Calculated properties

crystal	symmetry	case	method	remark	result	expt.
CoNi3Se4	P-43m	-0.5% biaxial strain in the (110) plane	DFT (PBEsol)	-	average volume per atom 17.6 Å3/atom	-
InAlP2	P-4m2	+3% uniaxial strain along [001]	GFN1-xTB (tight binding)	-	average volume per atom 24.0 Å3/atom	-
Mg7 Ni1 O8	P4/mmm	-	rigid-ion Morse (force field)	-	average volume per atom 9.5 Å3/atom	-
CsCl-type RhIn	Pm-3m	+1.5% biaxial strain in the (001) plane	PET-OMAD-S (machine-learned potential)	-	average volume per atom 16.3 Å3/atom	unstrained RhIn (Pm-3m): volume 16.32 Å³/atom (diffraction)
Hf4 In1 Pt4 Sb2 Tl1	I4̄	-	MN12-SX	-	calculated bandgap energy 1.25 eV	-
LaSeF (lanthanum fluoride selenide)	P6₃/mmc	+1% biaxial strain in the (0001) plane	HSE06@PBE	-	calculated bandgap energy 2.77 eV	unstrained LaSeF (P63/mmc): band gap 2.81 eV (powder, diffuse reflectance)
IrMgIn3	Pm-3m	-	PET-OMat-S (machine-learned potential)	-	formation energy per atom 0.02 eV/atom	-
Al5 Mn1 Ni2	I4/mmm	-	SCAN	-	total magnetic moment per atom 0.33 Bohr magnetons per atom	-
Ta1 V6	I4/mmm	on the lattice of TaNb6	DFT (r2SCAN)	-	nearest-neighbor distance averaged over all atoms 2.836 angstrom; V-site bond length averaged over the 8 nearest neighbours 2.845 angstrom	-
L10 CoPt	P4/mmm	+2.25% shear strain between [100] and [001]	DFT (PBEsol)	-	total magnetic moment per atom 1.08 Bohr magnetons per atom	unstrained CoPt (P4/mmm): net moment 1.2 μB/atom
C₂₆H₁₀F₄S₄	P2₁/c	at 2 GPa	DFT-LDA	-	calculated smallest valence-to-conduction band gap at the same k-point 1.996 eV	-
Ca6 Eu1	R3̄	+2.4% biaxial strain in the (0001) plane, other dimensions held	hybrid DFT (HSE06)	-	total magnetic moment per atom 1.19 Bohr magnetons per atom	-
Fe2Co7Pt3	Cm	-	DFT (r2SCAN)	doubtful: it relaxed to a cell whose proportions differ from the given one's by over 8%	mean density of states in a window of roughly ±0.4 eV centred on EF 0.699 states/eV per atom; spin polarization around the Fermi energy -62.65 %; largest single-site spin moment (m_max) 3.165 μ_B	-
Cs1 Na1 Po1	P4/nmm	-	r2SCAN+SOC	-	calculated smallest valence-to-conduction band gap at the same k-point 1.369 eV	-
Ag2 Br1 I1	P4/mmm	on the lattice of Na2BrI	PBEsol+D3	-	c33 28.51 GPa; c44 7.01 GPa; Hill-averaged Poisson ratio 0.354; polycrystalline longitudinal sound velocity 2.229 km/s; aggregate shear-wave velocity VS 1.059 km/s; θD^el 116.3 K	-
Fe3N2	I4/mmm	no spin	DFT (r2SCAN)	-	cell length a 2.787 angstrom; lattice constant c 11.27 angstrom; D_calc 7.421 g/cc; nearest-neighbor distance averaged over all atoms 1.843 angstrom	-